DFT results

| Compound | Space group | Case | Functional | Remark | Calculated band gap [eV] | experimental value |
|---|---|---|---|---|---|---|
| Nb2Al | I4/mcm, No. 140 | - | PBEsol+DMFT | - | 0.0 | Nb2Al (P42/mnm): band gap = 0 eV (a metal, no gap) |
| CaIn2SnO6 | R3, No. 146 | 12 GPa | HISS | - | 4.9 | - |
| RbHI2 | I4/mcm | - | HSE | - | 4.7 | - |
| Rh4AgLi | Pmmm | - | HSE | - | 0.0 | - |
| CsGaBr3 | P-1 | - | DFT-LDA | - | 2.8 | - |
| Sc4La | I4/m | - | MS1 | - | 0.0 | - |
| Ti5Rh4Al | P4/mmm, No. 123 | - | r²SCAN+SOC | - | 0.0 | - |
| InGa4Al3Sb8 | R3m, No. 160 | - | SCAN+rVV10 | doubtful: the gap is so narrow that the bands may be crossed or inverted | 0.0 | - |
| tolovkite (IrSbS) | P213 | - | r²SCAN+D3(BJ) | - | 1.7 | - |
| CdZn2SSe2 | Cm | +3% uniaxial strain along [100], other dimensions held | DD-r²SCANH | - | 2.3 | - |
| AlIn3GeO8 | Cm | - | GGA-PBEsol | - | 1.4 | - |
| Na2YSbTe4 | P2/m, No. 10 | - | GW (G₀W₀@r²SCAN) | - | 1.6 | - |
| HfCu3Se3S | R3m, No. 160 | - | HSE | - | 0.0 | - |
| Ti2TaWN2 | P4mm | - | HSE | - | 0.0 | - |
| defect chalcopyrite manganese gallium selenide | - | ε_biax = -1.2% in the (001) plane | B3LYP | - | 2.5 | unstrained MnGa2Se4 (defective chalcopyrite, I-4): band gap = 2.67 eV (single crystal, 0 K, temperature-dependent optical absorption) |
| In5AlSb6 | P-4m2, No. 115 | - | optB86b-vdW | - | 0.0 | - |
| InAl2PAs2 | Imm2 | at 0.5 GPa | HSE | - | 2.2 | - |
| InAl4Sb4P | Cm, No. 8 | - | GGA-PBEsol | - | 0.6 | - |
| delafossite PdCoO2 | R-3m | at 2.5 GPa | HSE | - | 0.0 | PdCoO2 (delafossite, R-3m) at ambient pressure: band gap = 0 eV (metallic, no gap) |
| A-type lanthana | - | - | HSE | - | 5.3 | band gap = 5.4 eV |
| LaWN3 (lanthanum tungsten nitride) | Cmcm, No. 63 | - | MS2 | - | 1.4 | LaWN3 (R3c): band gap = 1.2 eV (powder) |
| K2Se (potassium selenide) | Fdd2, No. 43 | - | r²SCAN | - | 2.4 | - |
| WRh4Al3 | P4/mmm, No. 123 | - | HSE | - | 0.0 | - |
| YCuSe2 | P2/m, No. 10 | - | HSE | - | 1.6 | - |
| W2TiAl | P42/mmc, No. 131 | - | HISS | - | 0.0 | - |
| Cs2KRbAu2P2 | Pm, No. 6 | - | evGW0@r²SCAN | - | 1.7 | - |
| LaAsO3 | R3m, No. 160 | - | r²SCANh | - | 5.2 | - |
| Ga4Al2PSb5 | P3m1, No. 156 | - | HSE | - | 0.5 | - |
| Ag2Al2Se2TeS | P1, No. 1 | - | CAM-B3LYP | - | 5.0 | - |
| Zn2AlIn3O8 | R-3m, No. 166 | - | AM05 | - | 1.7 | - |
| Be3HgTe4 | P-43m, No. 215 | +3% biaxial strain in (110), no Poisson relaxation | HSE | - | 1.7 | - |
| LaCuIrP2 | I-4m2, No. 119 | - | HSE | - | 0.0 | - |